First-principles data

Within r2SCAN+rVV10, rhombohedral YSbO3 (R-3) is found to have an enthalpy of formation of -2.6 eV per atom.
Zr2Ni7 (Fmmm) was studied in r²SCAN, where its magnetization M equals 0.0 μB per atom.
Y2ThSiON4 (I4/mcm) (gap: HSE06, wavelength: 589, thickness: 500) was studied in r2SCAN with independent particles and HSE06's gap, where absorption reaches 1 per μm (remark: 0.45 eV above the gap), where its absorption onset (α = 1 μm⁻¹) equals 3.50 eV.
Within r²SCAN, orthorhombic CoP (Pbca) is found to have an enthalpy of formation of -0.4 eV per atom. When CoP (Pnma) is measured, the formation enthalpy is -146 kJ/mol (298 K).
Within GW (G0W0 from r2SCAN), NaSiSe2 (P2/c) (start: r²SCAN) is found to have a computed electronic band gap of 3.5 eV.
cubic pyrochlore Tb2Ge2O7 was studied in r²SCAN (remark: 4f levels left out), where its computed E_g^dir equals 4.19 eV and its computed E_g^SOC equals 3.97 eV.
An interstitial hydrogen atom (H_{i}) in hexagonal Nb2MoB6 (P6/mmm) was studied in r²SCAN, where its binding energy E_b of one inserted H atom equals -2.30 eV, its effective volume of one added hydrogen atom equals 3.0 Å³ and its change in the cell's net magnetic moment due to a single hydrogen interstitial equals 0.12 Bohr magnetons.
The (001) facet of orthorhombic V5Mn4FeCu2 (Pmma) (slab: large) was studied in RPBE, where its RPBE adsorption energy of H equals -0.18 eV, its RPBE adsorption energy of S equals -1.11 eV and its difference in energy of adsorption (H minus S) at the GGA-RPBE level equals 0.93 eV.
Within r²SCAN, Ca2SnO4 (Pnma) is found to have an average volume per atom of 16 A^3/atom. In the lab, Ca2SnO4 (Pbam) shows a volume of 13.02 Å³/atom (diffraction).
The (001) facet of tetragonal HfGeAs (P4/nmm) (slab: large) was studied in the study of adsorption in BEEF-vdW (on RPBE's structures), where its Bayesian error estimate σ for the adsorption energy of hydrogen (BEEF-vdW) equals 0.09 eV.
Within r²SCAN, the (302) facet of orthorhombic ScAlTiO5 (Pnma) is found to have a specific surface energy of 1.2 J/m^2.
monoclinic SrAu2BiSb (P21/m) was studied in r2SCAN+rVV10, where its bulk modulus B equals 68 GPa.
rhombohedral ScZnPO (R-3m) was studied in HSE, where its computed electronic band gap equals 1.4 eV.
Within r²SCAN, the (100) facet of orthorhombic AgCu3O4 (Cmmm) is found to have an electron work function of 5.0 eV.
tetragonal CoSiN2 (I-42d) was studied in r2SCAN+rVV10, where its maximum local magnetic moment equals 2.18 Bohr magnetons, its saturation magnetization equals 0.00 T and its E(lowest non-FM order) − E(FM) equals -202 meV per magnetic atom.
Within r²SCAN, the (100) surface of CdIn2Se2S2 (F-43m) is found to have a specific surface energy of 0.4 J/m^2.